Computed values

In experiments on LiMgPdSn (F-43m), the volume is 16.54 Å³/atom (diffraction). r2SCAN gives LiMgPdSn (P-42m) a cell volume per atom of 17.0 Å3/atom.

PBEsol gives TaV2MoO6 (R3) (-0.8% biaxial strain in the (0001) plane) a cell volume per atom of 10.2 Å3/atom.

r2SCAN predicts that MoNi8V (P4/m) (uniaxial [100] strain of -0.8%) has a cell volume per atom of 11.0 Å3/atom.

r²SCAN+rVV10 predicts that AlAsB5N5 (P-6m2) has a cell volume per atom of 12.7 Å3/atom.

PET-OMat-S (machine-learned potential) gives Pt5Sn2 (P4/mmm) (uniaxial [110] strain of -1%) a cell volume per atom of 18.0 Å3/atom.

PET-OMAD-S (machine-learned potential) predicts that AgSbSn (P3m1) (biaxially strained by +1% in the (0001) plane) has a cell volume per atom of 24.3 Å3/atom.

r2SCAN predicts that CePtPO (P4/nmm) has a cell volume per atom of 16.4 Å3/atom.

PBEsol gives Ca2Ga4Na (Immm) a cell volume per atom of 23.0 Å3/atom.

MACE-MPA-0 (machine-learned potential) predicts that AlAsIn4N4 (I-4m2) has a cell volume per atom of 16.8 Å3/atom.

Measurements on unstrained AlO4P (P3121) find a volume of 12.89 Å³/atom (diffraction). PBEsol predicts that beta-quartz-type AlO4P (biaxially strained by -1% in the (0001) plane) has a cell volume per atom of 14.3 Å3/atom.

MACE-MPA-0 (machine-learned potential) predicts that PdY8 (P-62m) (biaxially strained by -1.6% in the (0001) plane) has a cell volume per atom of 29.7 Å3/atom.

r²SCAN+D3(BJ) predicts that BaBi4Cu2 (Cmmm) has a cell volume per atom of 27.9 Å3/atom.